Computed values

ZrTi2N3 (I4/mmm), +2% biaxial strain in the (001) plane by PBEsol (remark: without LO-TO splitting) -> highest zone-center phonon frequency 621 cm⁻¹
BaCaTiO4 (I4mm) by rigid-ion Morse (force field) (remark: without LO-TO splitting) -> highest zone-center phonon frequency 689 cm⁻¹
In3SbSeTe5 (Cm) by PET-OMAD-S (machine-learned potential) (remark: without LO-TO splitting) -> highest zone-center phonon frequency 169 cm⁻¹
SiHfS4 (Cmmm) by PET-OMAD-S (machine-learned potential) (remark: without LO-TO splitting) -> highest zone-center phonon frequency 463 cm⁻¹
ordered In0.5Ga0.5P (P3m1), biaxially strained by -0.8% in the (0001) plane by PBE+D3 (remark: without LO-TO splitting) -> highest zone-center phonon frequency 355 cm⁻¹ [experiment: unstrained In0.5Ga0.5P (alloy, F-43m): highest zone-centre phonon = 372 cm⁻¹ (infrared transmission)]
InGaSSe (P3m1), biaxially strained by +3.6% in the (0001) plane by r²SCAN+D4 (remark: without LO-TO splitting) -> highest zone-center phonon frequency 287 cm⁻¹
SnSi3Ge4 (P-43m), +1% biaxial strain in the (001) plane by PBE (remark: without LO-TO splitting) -> highest zone-center phonon frequency 371 cm⁻¹
CdGe2Br6 (P-3m1) by LDA (remark: without LO-TO splitting) -> highest zone-center phonon frequency 223 cm⁻¹
In2GaAlO6 (R3) by PBE (remark: without LO-TO splitting) -> highest zone-center phonon frequency 629 cm⁻¹
HfMo2Si2 (I4/mmm) by PET-OMat-S (machine-learned potential) (remark: without LO-TO splitting) -> highest zone-center phonon frequency 533 cm⁻¹
W2MoSi6 (C222) by r2SCAN (remark: without LO-TO splitting) -> highest zone-center phonon frequency 424 cm⁻¹
TaWS4, sheet, +1.5% uniaxial strain in its plane, at right angles to a shortest lattice vector, other dimensions held by PBEsol (remark: without LO-TO splitting) -> highest zone-center phonon frequency 396 cm⁻¹